First-principles data

HSE06+D3 predicts that Cd5 S1 Te4 [R3m, rhombohedral] has an average volume per atom of 31.6 Å³/atom.
r2SCAN predicts that a (331)-oriented surface of Al1 Co2 Ge1 [Fm-3m, cubic] has an E_surf of 1.82 J m-2.
r2SCAN+rVV10 gives a (0001)-oriented surface of Bi2 O6 Sr1 [P-31m, trigonal] an ionisation energy of 5.61 eV.
r2SCAN gives a (10-10)-oriented surface of phi-Mn3Al10 a work function of 4.52 eV.
r2SCAN predicts that Co1 P2 Sc3 [Pnma, orthorhombic] has a crystal density of 4.23 g/cm3, an energy above the convex hull of competing phases of 0 meV per atom, an energy of cohesion of 5.16 eV per atom and a density of states at the Fermi level of 0.39 per eV per atom.
PBEsol+DMFT at 600 K with a fixed double counting predicts that Mn4 Si2 Zr1 [P42/mnm, tetragonal] (double counting: fixed, bands: pbesol, kelvin: 600) has a DMFT magnetic-ion character of the band-edge states (lesser of the two edge values, 0 if there is no gap or a broad band defines it) of 0.00 %.
HSE06 predicts that Gd3 In1 O6 [R-3, rhombohedral] has an average volume per atom of 15.0 Å³/atom.
r2SCAN predicts that Ni10 P3 Zn1 [P-3m1, trigonal] has an average volume per atom of 11.0 Å³/atom. Experimentally, it has a volume of 11.34 Å³/atom (diffraction).
derived from G0W0@HSE06 gives B2 Li2 Se5 [C2/c, monoclinic] a G₀W₀ quasiparticle gap opening relative to HSE06 of 0.63 eV.
r2SCAN gives γ′-tetrairon nitride a formation energy of -0.06 eV per atom. Experiment gives it a formation enthalpy of -10.7 kJ/mol (298 K).
HSE06 gives Mn2 O8 Ti3 [P4332, cubic] a magnetization M of 0.00 Bohr magnetons per atom.
HSE06 gives cadmium metagermanate ilmenite a calculated direct band gap of 3.52 eV.
r2SCAN+rVV10 gives As3 Cd2 P1 Sn2 [C2, monoclinic] a magnetization M of 0.00 Bohr magnetons per atom.
r2SCAN predicts that Hf4C3P [R-3m] has a modulus of elasticity in shear of 162 GPa and a Young modulus of 388 GPa.
r2SCAN predicts that Y-124 [Cmmm, orthorhombic] has a magnetization M of 0.00 Bohr magnetons per atom.
derived from r2SCAN and from AFQMC on cohesion (with the RPA's size correction) predicts that sodium dititanate [C2/m, monoclinic] has an AFQMC cohesive energy density of 0.4141 eV/Å³.
r2SCAN gives La6TaO12 [R-3] a crystal density of 6.56 g/cm3, an energy above the convex hull of competing phases of 50 meV per atom, an energy of cohesion of 6.98 eV per atom and a density of states at the Fermi level of 0.52 per eV per atom.
r2SCAN gives delafossite YCuO2 [R-3m, rhombohedral] a formation energy of -2.59 eV per atom.
HSE06 gives Ca2 Sb1 [I4/mmm, tetragonal] a bulk modulus calculated with the HSE06 hybrid functional of 37 GPa, a G_HSE06 of 29 GPa and an E (HSE06) of 69 GPa.
r2SCAN predicts that Al4 Fe1 Mn3 [I4/mmm, tetragonal] has a formation energy of -0.30 eV per atom.
r2SCAN predicts that B1 Fe2 Ni1 [Pnma, orthorhombic] has a formation energy of -0.15 eV per atom.
HSE06+D3 predicts that CaPO3F·2H2O [P-1] has a calculated VBM–CBM gap of 7.19 eV.
r2SCAN+U gives Al1 Fe1 O3 [R-3, rhombohedral] a formation energy of -2.51 eV per atom.
r2SCAN predicts that Al3 Dy2 Si2 [C2/m, monoclinic] (remark: 4f levels left out) has a calculated VBM–CBM gap of 0.00 eV.